Computed values

We ran r2SCAN meta-GGA on In₂Al₂AsSb₃ in R3m (constrained to the In₂Al₂PSb₃ lattice) (remark: without LO-TO splitting) and found that its top optical phonon is 353 cm⁻¹.
We ran SCAN+rVV10 on Zr₃N₂ in R3̄m (pressure: 3 GPa) and found that its volume is 14.3 Å³ per atom.
We ran PET-OMAD-S (machine-learned potential) on HgPb₃Se₃Te in R3m (pressure: 4 GPa) and found that its volume is 24.9 Å³ per atom.
When Mg₄CoNiO₆ in C2/m is calculated with DFT-LDA (remark: doubtful: it includes the strain energy of another functional's geometry), the energy of mixing from Mg2NiO3 and Mg2CoO3 in the P-3m1 structure is 10.04 meV/atom.
We ran Tersoff (force field) on Ge₇Si₃ in R3m (biaxially strained by +2.4% in the (112̄0) plane) and found that its energy relative to the unstrained cell is 13.73 meV/atom and its mean in-plane stress, positive in tension is 4.038 GPa.
When RuRh2Pd in P4/mmm is calculated with rev-vdW-DF2, the energy of formation is 0.02 eV per atom.
When LiInO2 in P3m1 is calculated with B1WC, the calculated band gap is 3.72 eV. As measured, LiInO2 (tetragonal, I41/amd) has a band gap of 4.0 eV (powder, UV-vis diffuse reflectance).
We ran HSE06 hybrid DFT on Sc2GaAl2N5 in I-4m2 (on the lattice of In2GaAl2N5) and found that its calculated band gap is 3.62 eV.
We ran r2SCAN meta-GGA on SnSi₃ in Pmm2 and found that its density is 3.605 g/cm³, its mean distance to the nearest neighbour is 2.414 Å, its lattice constant a is 4.014 Å, its lattice constant b is 6.634 Å, its lattice constant c is 7.021 Å and its mean distance from Sn to its 4 nearest neighbours is 2.615 Å.
We ran MACE-MPA-0 (machine-learned potential) on Zr3Ru2NbN6 in P3m1 and found that its energy of formation is -0.87 eV per atom.
When AgAlS2 in P3m1 (-3% biaxial strain in the (0001) plane) is calculated with PET-MAD-S 1.6 (machine-learned potential), the volume is 17.6 Å³ per atom. Measurements on unstrained AgAlS2 (P3m1) find a volume of 18.14 Å³/atom (diffraction).
When NbWRhAl in P4mm is calculated with PET-MAD-S 1.6 (machine-learned potential) (remark: without LO-TO splitting), the top optical phonon is 316 cm⁻¹.